Q: What does GGA-PBEsol give for SrO [P63/mmc]?
A: The polycrystalline shear modulus in the Voigt-Reuss-Hill approximation is 25.85 GPa, the aggregate Young's modulus Y (VRH) is 69.63 GPa, the c11 is 99.26 GPa, the c12 is 79.78 GPa and the c13 is 40.41 GPa.
Experimentally, SrO (cubic, Fm-3m) has a Young's modulus of 143 GPa (polycrystal, 293 K, isotropic average from single-crystal data). Experimentally, SrO (rock salt, Fm-3m) has a shear modulus of 58.72 GPa (single crystal, 300 K, Hill average from single-crystal constants, ultrasonic pulse).

Task: estimate the MACE-MPA-0 (machine-learned potential) result for Zr3Sc3Ru2Pd4 [I4/mmm].
Answer: polycrystalline shear modulus in the Voigt-Reuss-Hill approximation 40.52 GPa, aggregate Young's modulus Y (VRH) 110.1 GPa, c11 180.6 GPa, c12 96.91 GPa, c13 112.2 GPa and c33 162.7 GPa

Task: estimate the GGA-PBEsol result for rhombohedral ordered InP0.25As0.5Sb0.25 [R3m].
Answer: polycrystalline shear modulus in the Voigt-Reuss-Hill approximation 24.22 GPa, aggregate Young's modulus Y (VRH) 63.10 GPa, c11 89.25 GPa, c12 38.52 GPa, c13 31.28 GPa and c33 99.44 GPa

Q: What does MACE-MPA-0 (machine-learned potential) give for tetragonal lanthanum palladium oxide La4Pd3O8 [I4/mmm]?
A: The polycrystalline shear modulus in the Voigt-Reuss-Hill approximation is 29.14 GPa, the aggregate Young's modulus Y (VRH) is 81.12 GPa, the c11 is 254.5 GPa, the c12 is 148.0 GPa, the c13 is 57.68 GPa and the c33 is 159.5 GPa.

Q: What does PET-OMAD-S (machine-learned potential) give for cubic Ca-Au-In compound CaAu2In [Fm-3m]?
A: The polycrystalline shear modulus in the Voigt-Reuss-Hill approximation is 19.90 GPa, the aggregate Young's modulus Y (VRH) is 54.75 GPa, the c11 is 88.79 GPa, the c12 is 65.86 GPa, the c44 is 28.78 GPa and the Voigt-Reuss-Hill Poisson ratio ν_VRH is 0.376.

Task: estimate the PET-OMAD-S (machine-learned potential) result for Al3In3P4As2 [P3m1].
Answer: polycrystalline shear modulus in the Voigt-Reuss-Hill approximation 32.39 GPa, aggregate Young's modulus Y (VRH) 83.91 GPa, c11 116.8 GPa, c12 46.66 GPa, c13 39.21 GPa and c33 131.5 GPa

Q: What does GGA-PBEsol give for monoclinic SnPbZn2SeTe3 [Pm]?
A: The polycrystalline shear modulus in the Voigt-Reuss-Hill approximation is 16.38 GPa, the aggregate Young's modulus Y (VRH) is 43.04 GPa, the Voigt-Reuss-Hill Poisson ratio ν_VRH is 0.314, the polycrystalline longitudinal sound velocity is 3.080 km s⁻¹, the S-wave velocity of the polycrystalline material is 1.605 km s⁻¹ and the Debye temperature from elastic constants is 172.1 K.

Task: estimate the GGA-PBEsol result for tetragonal lanthanum yttrium vanadium oxide LaYV2O8 [I-4m2].
Answer: polycrystalline shear modulus in the Voigt-Reuss-Hill approximation 41.45 GPa, aggregate Young's modulus Y (VRH) 112.0 GPa, maximum zone-centre vibrational frequency of the computational cell 891.9 cm-1, alloy formation enthalpy from the I41/amd parent compounds LaVO4 and YVO4 15.64 meV/atom, Voigt-Reuss-Hill Poisson ratio ν_VRH 0.351 and polycrystalline longitudinal sound velocity 6.324 km s⁻¹

Task: estimate the GGA-PBEsol result for zinc-blende Si0.5Ge0.5 (4.5 GPa).
Answer: polycrystalline shear modulus in the Voigt-Reuss-Hill approximation 59.50 GPa, aggregate Young's modulus Y (VRH) 149.1 GPa, c11 158.3 GPa, c12 71.67 GPa and c44 73.57 GPa

Q: What does PET-OMAD-S (machine-learned potential) give for orthorhombic Ga2Al2N3P [Pmm2]?
A: The polycrystalline shear modulus in the Voigt-Reuss-Hill approximation is 72.10 GPa, the aggregate Young's modulus Y (VRH) is 185.9 GPa, the Voigt-Reuss-Hill Poisson ratio ν_VRH is 0.289, the Vickers hardness predicted by an empirical model is 10.89 GPa, the polycrystalline longitudinal sound velocity is 7.493 km s⁻¹ and the S-wave velocity of the polycrystalline material is 4.081 km s⁻¹.

Q: What does MACE-MPA-0 (machine-learned potential) give for In3SnPb2Sb3 [R3]?
A: The polycrystalline shear modulus in the Voigt-Reuss-Hill approximation is 9.97 GPa, the aggregate Young's modulus Y (VRH) is 26.60 GPa, the maximum zone-centre vibrational frequency of the computational cell is 109.0 cm-1, the alloy formation enthalpy from the P3m1 parent compounds InSnSb and InPbSb is 3.620 meV/atom, the Voigt-Reuss-Hill Poisson ratio ν_VRH is 0.334 and the polycrystalline longitudinal sound velocity is 2.346 km s⁻¹.

Q: What does PET-OMAD-S (machine-learned potential) give for rhombohedral AlB5N6 [R3]?
A: The polycrystalline shear modulus in the Voigt-Reuss-Hill approximation is 254.2 GPa, the aggregate Young's modulus Y (VRH) is 603.8 GPa, the c11 is 690.0 GPa, the c12 is 184.7 GPa, the c13 is 118.1 GPa and the c33 is 679.5 GPa.

Task: estimate the PET-MAD-S 1.6+D3(BJ) (machine-learned potential) result for tetragonal sodium silver chloride NaAg4Cl5 [I4/mmm].
Answer: polycrystalline shear modulus in the Voigt-Reuss-Hill approximation 7.31 GPa, aggregate Young's modulus Y (VRH) 20.78 GPa, c11 55.28 GPa, c12 46.56 GPa, c13 30.88 GPa and c33 73.14 GPa

Task: estimate the PET-OMAD-S (machine-learned potential) result for orthorhombic Ga2AlPN2 [Imm2].
Answer: polycrystalline shear modulus in the Voigt-Reuss-Hill approximation 65.68 GPa, aggregate Young's modulus Y (VRH) 169.7 GPa, Voigt-Reuss-Hill Poisson ratio ν_VRH 0.292, Vickers hardness predicted by an empirical model 9.918 GPa, polycrystalline longitudinal sound velocity 7.013 km s⁻¹ and S-wave velocity of the polycrystalline material 3.802 km s⁻¹

Q: What does GGA-PBEsol give for orthorhombic sodium lead iodide Na2PbI4 [Cmmm]?
A: The polycrystalline shear modulus in the Voigt-Reuss-Hill approximation is 6.60 GPa, the aggregate Young's modulus Y (VRH) is 16.56 GPa, the Voigt-Reuss-Hill Poisson ratio ν_VRH is 0.255, the polycrystalline longitudinal sound velocity is 2.045 km s⁻¹ and the S-wave velocity of the polycrystalline material is 1.173 km s⁻¹.

Q: What does PET-OMat-S (machine-learned potential) give for tetragonal ordered Cs0.5Na0.5MgSb [P4mm]?
A: The polycrystalline shear modulus in the Voigt-Reuss-Hill approximation is 8.74 GPa, the aggregate Young's modulus Y (VRH) is 21.86 GPa, the c11 is 42.86 GPa, the c12 is 3.04 GPa, the c13 is 6.39 GPa and the c33 is 20.20 GPa.

Q: What does r²SCAN give for orthorhombic gallium nitride GaN [Cmc2_1]?
A: The polycrystalline shear modulus in the Voigt-Reuss-Hill approximation is 112.3 GPa, the aggregate Young's modulus Y (VRH) is 282.6 GPa, the Voigt-Reuss-Hill Poisson ratio ν_VRH is 0.258, the polycrystalline longitudinal sound velocity is 7.526 km s⁻¹, the S-wave velocity of the polycrystalline material is 4.298 km s⁻¹ and the Debye temperature from elastic constants is 631.2 K.
Measurements on GaN (P63mc) find a shear modulus of 123 GPa (isotropic average of measured elastic constants), a Young's modulus of 290 GPa, a Poisson's ratio of 0.18 (single crystal, 298 K), a longitudinal speed of sound of 7.8 km/s (from the single-crystal elastic constants) and a transverse speed of sound of 4.444 km/s (single crystal, average of measured single-crystal elastic constants). Measurements on GaN (wurtzite, P63mc) find a Debye temperature of 600 K.

Q: What does GGA-PBEsol give for orthorhombic gold chromium oxide AuCrO2 [Cmcm]?
A: The polycrystalline shear modulus in the Voigt-Reuss-Hill approximation is 54.18 GPa, the aggregate Young's modulus Y (VRH) is 147.7 GPa, the maximum zone-centre vibrational frequency of the computational cell is 644.0 cm-1, the largest local magnetic moment (spin contribution) is 2.401 Bohr magnetons, the Voigt-Reuss-Hill Poisson ratio ν_VRH is 0.363 and the polycrystalline longitudinal sound velocity is 4.999 km s⁻¹.

Q: What does PET-OMAD-S (machine-learned potential) give for NbTa2Mo3 [Amm2]?
A: The polycrystalline shear modulus in the Voigt-Reuss-Hill approximation is 61.61 GPa, the aggregate Young's modulus Y (VRH) is 168.4 GPa, the Voigt-Reuss-Hill Poisson ratio ν_VRH is 0.367, the polycrystalline longitudinal sound velocity is 4.828 km s⁻¹, the S-wave velocity of the polycrystalline material is 2.214 km s⁻¹ and the Debye temperature from elastic constants is 292.6 K.

Q: What does MACE-MPA-0 (machine-learned potential) give for monoclinic chromium aluminum gallium carbide Cr6AlGa2C3 [C2/m]?
A: The polycrystalline shear modulus in the Voigt-Reuss-Hill approximation is 92.69 GPa, the aggregate Young's modulus Y (VRH) is 240.0 GPa, the maximum zone-centre vibrational frequency of the computational cell is 587.4 cm-1, the alloy formation enthalpy from the R-3m parent compounds Cr2AlC and Cr2GaC is -1.857 meV/atom, the Voigt-Reuss-Hill Poisson ratio ν_VRH is 0.294 and the polycrystalline longitudinal sound velocity is 7.033 km s⁻¹.

Task: estimate the PET-MAD-S 1.6 (machine-learned potential) result for GeSnSSe [R-3m].
Answer: polycrystalline shear modulus in the Voigt-Reuss-Hill approximation 32.13 GPa, aggregate Young's modulus Y (VRH) 80.90 GPa, c11 95.80 GPa, c12 28.83 GPa, c13 43.22 GPa and c33 81.09 GPa

Q: What does PET-OMat-S (machine-learned potential) give for hexagonal barium silver silicide BaAgSi [P6_3/mmc]?
A: The polycrystalline shear modulus in the Voigt-Reuss-Hill approximation is 17.01 GPa, the aggregate Young's modulus Y (VRH) is 45.01 GPa, the c11 is 70.73 GPa, the c12 is 44.76 GPa, the c13 is 22.98 GPa and the c33 is 63.58 GPa.

Task: estimate the SevenNet-0 (machine-learned potential) result for tetragonal ordered K1.5Na0.5Te [P-4m2].
Answer: polycrystalline shear modulus in the Voigt-Reuss-Hill approximation 4.14 GPa, aggregate Young's modulus Y (VRH) 11.30 GPa, c11 20.03 GPa, c12 12.29 GPa, c13 10.17 GPa and c33 21.79 GPa

Task: estimate the PET-OMat-S (machine-learned potential) result for BaLaAl2Ge2 [P-3m1].
Answer: polycrystalline shear modulus in the Voigt-Reuss-Hill approximation 40.72 GPa, aggregate Young's modulus Y (VRH) 97.75 GPa, c11 118.5 GPa, c12 29.96 GPa, c13 31.04 GPa and c33 77.20 GPa